Compound	Space group	System	Functional	Remark	Result	observed
AlCu3In2Y3	#38	Amm2 order with 33% unlike pairs	MACE-MPA-0 (machine-learned potential)	-	ΔHf -0.44 eV per atom	-
KNbO6Sc2	#146	-	MACE-MPA-0 (machine-learned potential)	-	Voigt–Reuss–Hill shear modulus 53.43 GPa; aggregate Young's modulus Y (VRH) 137.9 GPa; elastic stiffness coefficient c11 212.5 GPa; elastic stiffness coefficient c12 92.60 GPa; elastic stiffness coefficient c13 53.06 GPa; elastic stiffness coefficient c33 178.6 GPa	-
HKSe	#11	-	PET-MAD-S 1.6 (machine-learned potential)	doubtful: it relaxed to a cell whose proportions differ from the given one's by over 8%	Voigt–Reuss–Hill shear modulus 9.44 GPa; aggregate Young's modulus Y (VRH) 23.18 GPa; Poisson's ratio (Voigt–Reuss–Hill average) 0.228; longitudinal acoustic velocity (polycrystalline average) 3.232 km s⁻¹; transverse sound velocity vt of the polycrystalline aggregate 1.918 km s⁻¹; Debye temperature from elastic constants 214.3 K	-
Cd3ZnSSe3	P3m1	+1.5% uniaxial strain along [1-100]	DFT-r2SCAN	-	strain energy Es 0.740 meV per atom; axial stress under uniaxial loading (tensile positive) 0.677 GPa	-
ordered Sn0.25Si0.75Pb2	#156	-	DFT-PBEsol	-	ΔHf 0.40 eV per atom	-
AlMn2Pd3	#99	-	PBEsol+DMFT	-	maximum long-time d-shell magnetic moment in the paramagnetic phase 3.918 μB; largest unscreened (instantaneous) d-shell local moment 4.006 μB	-
digallium pentatelluride	#87	+1% uniaxial strain along [100]	DFT-PBEsol	doubtful	hole eff. mass (directional harmonic avg.) 0.346 m₀	-
GeN4Si2Zn	#82	-	DFT-r2SCAN	-	volume per atom 11.2 Å3/atom	-
Co2PbV	#225	-	HSE12s	doubtful: a label or description may not fit the structure that was computed	elastic stiffness coefficient c11 35.42 GPa; elastic stiffness coefficient c12 114.0 GPa	-
CuTi3	#221	+0.5% biaxial strain in the (110) plane	DFT (LDA)	-	volume per atom 14.6 Å3/atom	unstrained CuTi3 (P4/mmm): volume = 15.53 Å³/atom (diffraction)
Pb2AuO2I	R-3m	-	DFT-r2SCAN	-	calculated density 8.574 g/cm³; mean nearest-neighbor separation 2.395 Å; a-axis length 4.041 Å; lattice parameter c 31.65 Å; mean distance between the lead site and the 3 closest atoms 2.438 Å	-
BiCrPt6	#123	-	DFT (LDA)	-	near-Fermi-level density of states (DOS, window half-width ≈ 0.2 eV) 1.102 states/eV per atom; spin polarization P close to the Fermi level 55.24 %; max. atomic spin moment ms 2.555 μB	-